Computed values

compound  space group  system  theory  result  lab value
ordered AlAs0.8Sb0.2  I-4  +2.25% uniaxial strain along [001], other dimensions held  PBEsol+D3  computed min. direct gap 1.658 eV  -
hexagonal lanthanum oxysulfide  -  +1.5% biaxial strain in the (0001) plane  r2SCAN  computed min. direct gap 3.663 eV  -
TlNbOBr4  C2  -  B1WC  computed min. direct gap 2.257 eV  -
Ca3Sn2O7  I4/mmm  -  vdW-DF-cx  computed min. direct gap 2.742 eV  -
Cd3Mg3SSe5  P3m1  -  mTASK  computed min. direct gap 3.060 eV  -
Tl6OSe2  P-3m1  -  r2SCAN  computed min. direct gap 0.851 eV  -
Be2Zn3S3Te2  R3m  +1.8% shear strain between [0001] and [1-100]  r2SCAN  computed min. direct gap 1.109 eV  -
Cd4SSe2Te  Amm2  -  GW (G0W0 from r²SCAN)  computed min. direct gap 1.098 eV  -
beta-indium monoselenide  -  at 2 GPa  r²SCAN+D3(BJ)  computed min. direct gap 0.942 eV  InSe (P63/mmc) at ambient pressure: band gap 1.28 eV
ScAsS4  I-4  -  HISS+SOC  computed min. direct gap 2.926 eV; hole conductivity effective mass (directional harmonic mean) 1.698 m₀  -
ScAl3S4F4  P3m1  on the lattice of Al3GaS4F4  HSEsol  computed min. direct gap 4.790 eV; hole conductivity effective mass (directional harmonic mean) 2.814 m₀  -
Ba3CaAg4Se2Te2F4  I4mm  +0.8% biaxial strain in the (001) plane  HSE06  computed min. direct gap 1.935 eV; energy difference ΔE with respect to the unstrained lattice 0.483 meV per atom; mean in-plane normal stress in the tension-positive convention 0.485 GPa  -